Simulation summary

Au3Sn (space group P-6m2, No. 187) / AM05 / atomic volume 19.0 Å³/atom
ordered Sn0.25Si0.75O2 (space group C2/m, No. 12), P = 6 GPa / HSE06 / calculated bandgap 5.61 eV
GeSb2STe3, sheet / PBEsol / calculated bandgap 0.18 eV
Pb6SSe5 (space group C2/m), at 2 GPa / SevenNet-l3i5 (machine-learned potential) / atomic volume 28.4 Å³/atom
caesium arsenide (space group Fm-3m, No. 225) / r2SCAN / density 4.540 g cm⁻³ / mean nearest-neighbor separation 3.832 Å / lattice parameter along the a axis 8.849 Å / average As-site bond length (8 nearest neighbors) 3.832 Å
1T-TiTe2 (space group P-3m1) / LDA / electronic density of states near the Fermi level (within about 0.2 eV) 0.487 states/eV per atom / Fermi velocity averaged over the Fermi surface 4.528 10⁵ m/s
ordered ReS0.5Se0.5Te (space group P3m1, No. 156), lattice parameters set to W2SSeTe2 values / LDA / electronic density of states near the Fermi level (within about 0.2 eV) 0.992 states/eV per atom
YSc2Ga3N6 (space group C2/m, No. 12) / PBEsol / ΔEf -0.95 eV/atom
niobium stannide (space group Pm-3m, No. 221) / r2SCAN / ΔEf -0.13 eV/atom; vs expt.: NbSn0.3333 (alloy, Pm-3n): formation enthalpy -21.59 kJ/mol (298 K, Knudsen effusion mass spectrometry at high temperature)
InGa2P2As (space group Imm2, No. 44), uniaxial strain ε = -2.4% along [100] / PBEsol / atomic volume 22.3 Å³/atom
V2Se5 (space group Cmmm, No. 65) / PBEsol / atomic volume 24.8 Å³/atom
TiTaNbCo9 (space group P4mm, No. 99), (001) biaxial strain, ε = +1% / PBE / electronic density of states near the Fermi level (within about 0.4 eV) 1.214 states/eV per atom / strain energy per atom 2.484 meV atom⁻¹ / mean in-plane stress σ∥ (positive = tensile) 3.447 GPa
YAl4N5 (space group R-3m) / PBEsol / CBM effective mass 0.46 m_e
ordered MgSn0.5Si0.5O3 (space group Cm, No. 8) / AM05 (remark: without LO-TO splitting) / maximum zone-center phonon frequency (no LO-TO splitting) 931 cm^-1
In5GaTe2Se4, 2D sheet, in-plane εxx = εyy = +1.5% / LAK (remark: doubtful) / EA 4.20 eV
NiCo2Ge2 (space group P3m1, No. 156) / PBEsol / electronic density of states near the Fermi level (within about 0.2 eV) 0.830 states/eV per atom
NaNbSe2 (space group P63/mmc, No. 194) / LDA / CBM effective mass 0.49 m_e
iridium, P = 1.5 GPa / RPBE / electronic density of states near the Fermi level (within about 0.2 eV) 0.982 states/eV per atom / Fermi velocity averaged over the Fermi surface 7.462 10⁵ m/s / polarization-averaged intraband plasma energy 10.33 eV / directionally averaged resistivity–mean free path product 3.755 10⁻¹⁶ Ω m²; vs expt.: Ir (Fm-3m): product of resistivity and mean free path 3.8 10⁻¹⁶ Ω m² (film, 295 K, by Fuchs' model, Fuchs-Sondheimer fit of resistivity against thickness)
LiYCu4 (space group F-43m, No. 216), uniaxial strain ε = -1.5% along [110] / PBEsol / density 6.633 g cm⁻³ / mean nearest-neighbor separation 2.600 Å / minimum first-shell coordination distance d_min of Cu 2.431 Å / first-shell Cu bond distance (max.) 2.543 Å / mean lateral strain ε_lat 0.557 %
ordered Mg0.5Cd0.5PbO3 (space group R3, No. 146) / HSE06 / calculated bandgap 1.54 eV
ScGaGeSiO7 (space group P1, No. 1), under biaxial strain of -3% in the (001) plane, other dimensions fixed / PBEsol / CBM effective mass 0.46 m_e
Fe4CoNi (space group Amm2, No. 38) / MEAM (force field) / K0 190 GPa
SnO, sheet / LDA / IP 5.70 eV
WSTe (space group Cm, No. 8), uniaxially strained by -2.4% along [100], zero transverse strain / LDA (remark: doubtful) / CBM effective mass 0.52 m_e